First-principles data

Formula  Symmetry  Case  Theory  Remark  Result  measured
Heusler Co<sub>2</sub>MnSi  #225  -2% (111) biaxial strain  MS-PBEl  -  electronic density of states near the Fermi level (within about 0.2 eV) 0.297 states/eV per atom; average band velocity magnitude at E<sub>F</sub> 5.165 10⁵ m/s; spin polarization near the Fermi level 100 %; largest on-site spin moment 3.009 μ_B  unstrained Co2MnSi (L21, Fm-3m): ordered moment 3.6 μB (for Mn)
CoSc<sub>2</sub>Mg<sub>2</sub>  #139  pressure: 4 GPa  DFT (PBEsol)  doubtful: the k-mesh, or the interpolation on it, may be too coarse  electronic density of states near the Fermi level (within about 0.2 eV) 0.557 states/eV per atom; largest on-site spin moment 0.605 μ_B  -
AlCuCo  #107  -  revTPSS  -  electronic density of states near the Fermi level (within about 0.2 eV) 0.459 states/eV per atom; average band velocity magnitude at E<sub>F</sub> 4.060 10⁵ m/s  -
Rh<sub>2</sub>Mn<sub>2</sub>Ba<sub>2</sub>As<sub>3</sub>P  #5  -  optPBE-vdW  -  electronic density of states near the Fermi level (within about 0.2 eV) 0.589 states/eV per atom  -
ZnNi<sub>2</sub>Hf  #123  -  HSE06 hybrid DFT  -  electronic density of states near the Fermi level (within about 0.2 eV) 0.436 states/eV per atom; average band velocity magnitude at E<sub>F</sub> 5.814 10⁵ m/s; shear modulus (VRH average) 55.64 GPa; Young's modulus (Voigt–Reuss–Hill average) 148.1 GPa; elastic stiffness coefficient c<sub>11</sub> 205.8 GPa; elastic stiffness coefficient c<sub>12</sub> 113.9 GPa  -
Pd<sub>2</sub>NpSi<sub>2</sub>  #139  +3.6% (110) biaxial strain  DFT (PBEsol)  not the ground state  electronic density of states near the Fermi level (within about 0.2 eV) 1.677 states/eV per atom; spin polarization near the Fermi level 69.00 %; strain energy E<sub>s</sub> 26.28 meV/atom; average in-plane normal stress (+ tensile, − compressive) 7.801 GPa  -
Pd<sub>4</sub>TiMg  #65  in the MgTiAu<sub>4</sub> lattice  DFT (PBEsol)  -  electronic density of states near the Fermi level (within about 0.2 eV) 0.750 states/eV per atom  -
AuCeGe  #186  -2.4% (11-20) biaxial strain  r2SCAN meta-GGA  doubtful: the average over energy may be far from the value at the Fermi level itself, and can even change the other way  electronic density of states near the Fermi level (within about 0.2 eV) 2.510 states/eV per atom  -
Al<sub>3</sub>Ni<sub>2</sub>  #139  -  rSCAN  -  electronic density of states near the Fermi level (within about 0.2 eV) 0.248 states/eV per atom  -
VBiCl<sub>6</sub>  #148  +2% [0001] uniaxial strain  DFT (PBEsol)  -  electronic density of states near the Fermi level (within about 0.2 eV) 0.700 states/eV per atom; spin polarization near the Fermi level 100 %; largest on-site spin moment 1.806 μ_B; strain energy E<sub>s</sub> 1.104 meV/atom; σ<sub>uniaxial</sub> (tensile > 0) 0.762 GPa  -
In<sub>2</sub>Y<sub>6</sub>CN  #123  -  WC+SOC  -  electronic density of states near the Fermi level (within about 0.2 eV) 0.339 states/eV per atom  -
Cu4Ag3Sn3  P3m1  -  DFT (PBEsol)  doubtful  electronic density of states near the Fermi level (within about 0.2 eV) 0.361 states/eV per atom  -
Cu<sub>2</sub>GeTe<sub>3</sub>  #44  +1% [001] uniaxial strain  DFT (PBEsol)  -  electronic density of states near the Fermi level (within about 0.2 eV) 0.176 states/eV per atom; strain energy E<sub>s</sub> 0.272 meV/atom; σ<sub>uniaxial</sub> (tensile > 0) 0.381 GPa  -
V5Ge  P-62m  -  OFR2  -  electronic density of states near the Fermi level (within about 0.2 eV) 1.131 states/eV per atom  -
Cd<sub>2</sub>AuPd<sub>5</sub>  #139  -  DFT-LDA  -  electronic density of states near the Fermi level (within about 0.2 eV) 0.678 states/eV per atom  -
PtNi<sub>5</sub>Co<sub>4</sub>  #38  +1.8% [100]/[001] shear strain  r2SCAN meta-GGA  -  electronic density of states near the Fermi level (within about 0.2 eV) 0.787 states/eV per atom; spin polarization near the Fermi level -63.54 %; largest on-site spin moment 2.021 μ_B; strain energy E<sub>s</sub> 1.533 meV/atom; σ<sub>shear</sub> 2.435 GPa  -
V<sub>3</sub>S<sub>2</sub>Se<sub>4</sub>  #156  in the Mo<sub>3</sub>S<sub>2</sub>Se<sub>4</sub> lattice  HSE06+D3(BJ)  -  electronic density of states near the Fermi level (within about 0.2 eV) 0.037 states/eV per atom; largest on-site spin moment 1.239 μ_B  -
Mg2ZrCrN4  P2/m  -  rVV10  -  electronic density of states near the Fermi level (within about 0.2 eV) 0.318 states/eV per atom; spin polarization near the Fermi level 99.63 %; largest on-site spin moment 2.096 μ_B  -
Ni<sub>5</sub>Co  #189  +1% (0001) biaxial strain  TM  -  electronic density of states near the Fermi level (within about 0.2 eV) 1.494 states/eV per atom; spin polarization near the Fermi level -79.21 %; largest on-site spin moment 1.871 μ_B  -
1T-NbSe<sub>2</sub>  #164  -2.4% [11-20] uniaxial strain  HSE06+D3(BJ)  -  electronic density of states near the Fermi level (within about 0.2 eV) 0.395 states/eV per atom; average band velocity magnitude at E<sub>F</sub> 6.863 10⁵ m/s; strain energy E<sub>s</sub> 5.828 meV/atom; σ<sub>uniaxial</sub> (tensile > 0) -4.016 GPa  -
Ti2ZrSe5Te  P3m1  -  HSE06 hybrid DFT  -  electronic density of states near the Fermi level (within about 0.2 eV) 0.142 states/eV per atom  -
Os<sub>3</sub>Ge  #221  in the Fe<sub>3</sub>Ge lattice  r2SCAN meta-GGA  -  electronic density of states near the Fermi level (within about 0.2 eV) 1.392 states/eV per atom; average band velocity magnitude at E<sub>F</sub> 3.453 10⁵ m/s  -
Zr5Si2C3  R-3m  on the lattice of Zr5Ga2C3  DFT (PBEsol)  doubtful  electronic density of states near the Fermi level (within about 0.2 eV) 0.295 states/eV per atom  -
NbHfSe<sub>2</sub>Te<sub>2</sub>  #12  +0.5% (100) biaxial strain  HSE06 hybrid DFT  -  electronic density of states near the Fermi level (within about 0.2 eV) 0.317 states/eV per atom  -
AlTa<sub>5</sub>  #12  pressure: 9 GPa  DFT-LDA  -  electronic density of states near the Fermi level (within about 0.2 eV) 0.808 states/eV per atom  -
AuAg<sub>7</sub>  #12  in the Ag<sub>7</sub>Cu lattice  r2SCAN+rVV10  -  electronic density of states near the Fermi level (within about 0.2 eV) 0.225 states/eV per atom  -
Al<sub>4</sub>CoPt<sub>2</sub>  #123  -  PBEsol+SOC  -  electronic density of states near the Fermi level (within about 0.2 eV) 0.447 states/eV per atom; largest on-site spin moment 1.017 μ_B; largest orbital moment magnitude on any atom 0.033 μ_B  -
Zr<sub>2</sub>LaMg<sub>3</sub>  #123  -  DFT (PBEsol)  doubtful  electronic density of states near the Fermi level (within about 0.2 eV) 1.108 states/eV per atom  -
B1 HfN  -  -  r2SCAN meta-GGA  -  electronic density of states near the Fermi level (within about 0.2 eV) 0.293 states/eV per atom; average band velocity magnitude at E<sub>F</sub> 11.21 10⁵ m/s; shear modulus (VRH average) 170.8 GPa; Young's modulus (Voigt–Reuss–Hill average) 428.8 GPa; elastic stiffness coefficient c<sub>11</sub> 630.3 GPa; elastic stiffness coefficient c<sub>12</sub> 122.8 GPa  shear modulus 174 GPa (rock salt), Young's modulus 530 GPa (fcc), C11 679 GPa (295 K, neutron scattering), C12 119 GPa (rock salt)
Sc<sub>4</sub>Sb<sub>3</sub>Se  #65  -  BEEF-vdW  -  electronic density of states near the Fermi level (within about 0.2 eV) 0.343 states/eV per atom  -
BaCoZn3  Pm-3m  -  rev-vdW-DF2+U+SOC  -  electronic density of states near the Fermi level (within about 0.2 eV) 0.502 states/eV per atom  -
Ga<sub>2</sub>B<sub>3</sub>NSb<sub>4</sub>  #160  -  revTPSS  -  electronic density of states near the Fermi level (within about 0.2 eV) 0.282 states/eV per atom  -